Computed values

We ran PET-MAD-S 1.6 (machine-learned potential) on CaPt2AlSi [P4/nmm] and found that its heat of formation is -1.09 eV atom⁻¹. We ran SevenNet-l3i5 (machine-learned potential) on Ge6 S2 Se3 Te1 [No. 1] and found that its cell volume per atom is 24.4 Å3/atom. We ran vdW-DF-C09 on Se4 Ti1 Zr1 [No. 10] and found that its mean density of states in a window of roughly ±0.2 eV centred on EF is 0.207 states/eV per atom. When C3 Si2 V1 [No. 36] is calculated with PET-OMat-S (machine-learned potential), the lowest zone-center optical phonon frequency (negative if imaginary) is 138.4 cm⁻¹. We ran SevenNet-l3i5 (machine-learned potential) on Br2 Cl2 Mg1 Rb2 [No. 139] and found that its heat of formation is -1.88 eV atom⁻¹. When Pd2TeSeS2 [P1] (P1 order with 56% unlike pairs) is calculated with PBEsol, the cell volume per atom is 21.4 Å3/atom. We ran PBEsol on Ir2 Mn1 [No. 12] (remark: not the ground state; doubtful) and found that its elastic-constant Debye temperature TD is 455.8 K. We ran MACE-MPA-0 (machine-learned potential) on Al4 As4 In1 Sb1 [No. 160] (ε_biax = +0.5% in the (0001) plane) and found that its E_strain is 0.498 meV per atom and its mean biaxial stress (tension positive) is 0.618 GPa. Measurements on Ge1 Ir1 (Pnma) find a formation enthalpy of -66.21 kJ/mol (direct synthesis calorimetry). We ran PBEsol on Ge1 Ir1 [No. 194] and found that its heat of formation is -0.26 eV atom⁻¹. We ran r²SCAN on Ga1 Pd6 Zr1 [No. 65] (Cmmm atomic arrangement) and found that its theoretical density is 10.80 g cm⁻³, its nearest-neighbor distance averaged over all atoms is 2.728 angstrom, its lattice parameter a is 5.599 angstrom, its b lattice parameter is 16.85 angstrom and its lattice parameter c is 7.821 angstrom. We ran PET-MAD-S 1.6 (machine-learned potential) on InAl2 [P-3m1] (-3% biaxial strain in the (0001) plane) (remark: without LO-TO splitting) and found that its top zone-centre optical mode is 285 cm⁻¹. We ran HSE06 on Bi2 K1 O6 Ru1 [No. 146] (ε_biax = -2.4% in the (0001) plane) and found that its maximum local spin moment is 2.006 μB. We ran vdW-DF-C09 on C10H12N2O8Se2 [No. 2] (remark: doubtful) and found that its CBM effective mass is 5.74 m_0. In the lab, unstrained Mn3Si (DO3, Fm-3m) shows an ordered moment of 0.19 μB (for Mn, A,C site). When Mn3Si (trimanganese silicide) [No. 223] (keeping the Mo3Si lattice) is calculated with r²SCAN, the mean density of states in a window of roughly ±0.2 eV centred on EF is 0.657 states/eV per atom, the spin polarization near the Fermi level is -50.00 % and the maximum local spin moment is 3.673 μB. We ran r²SCAN on Ba1 O6 Sn1 Ti1 Zr1 [No. 99] (ε_biax = -2.25% in the (001) plane) and found that its CBM effective mass is 0.87 m_0. We ran SCAN on CsHgInCl6 [P312] and found that its calculated Eg is 3.31 eV. When Se8 V1 W3 [No. 25] is calculated with r2SCAN+rVV10, the calculated Eg is 0.00 eV. We ran r²SCAN on C5 Mo2 Ta2 Zr1 [No. 12] (ε_biax = +3% in the (100) plane) and found that its lattice parameter a is 10.43 angstrom, its b lattice parameter is 3.252 angstrom, its lattice parameter c is 8.094 angstrom, its theoretical density is 9.899 g cm⁻³, its nearest-neighbor distance averaged over all atoms is 2.161 angstrom and its shortest Zr–neighbor distance in the first coordination shell is 2.294 angstrom. When Al5 Ru3 Ti1 [No. 44] (10 GPa) is calculated with PBEsol, the cell volume per atom is 15.6 Å3/atom. We ran r²SCAN on Al3 As2 B1 P2 [No. 35] and found that its cell volume per atom is 19.2 Å3/atom. When Ag3 Au1 Cd2 O8 [No. 2] (ε_biax = -1.2% in the (010) plane) is calculated with r²SCAN, the cell volume per atom is 12.4 Å3/atom. When Al1 B1 P1 Sb1 [No. 6] is calculated with MACE-MPA-0 (machine-learned potential), the heat of formation is 0.00 eV atom⁻¹. When Ag2 F8 Mg1 [No. 97] is calculated with PBEsol, the heat of formation is -1.68 eV atom⁻¹. When SrCa5Te6 [C2/m] is calculated with PET-MAD-S 1.6 (machine-learned potential), the compression modulus is 40 GPa.